DFT results

- SrMgPt2Si2 (strontium magnesium platinum silicide) [P-3m1]: TM volume 18.8 Å³ per atom
- Rh2CdHg3 [Cmmm]: LDA volume 17.2 Å³ per atom
- TaMoCN [P-3m1]: PET-MAD-S 1.6 (machine-learned potential) volume 10.9 Å³ per atom
- rutile TiO2 [P42/mnm]: GFN1-xTB (tight binding) volume 9.3 Å³ per atom; vs measured: volume 10.39 Å³/atom (diffraction)
- CaYB4 [P6/mmm]: HSEsol+SOC volume 12.0 Å³ per atom
- Ba2Cd6BiSb (barium cadmium bismuth antimonide) [Amm2]: r²SCAN volume 29.8 Å³ per atom
- InGaTe2I2 [P1]: HSE06+D3(BJ) volume 34.9 Å³ per atom
- VCrIr3Mn3 [P-6m2]: GGA-PBEsol volume 12.3 Å³ per atom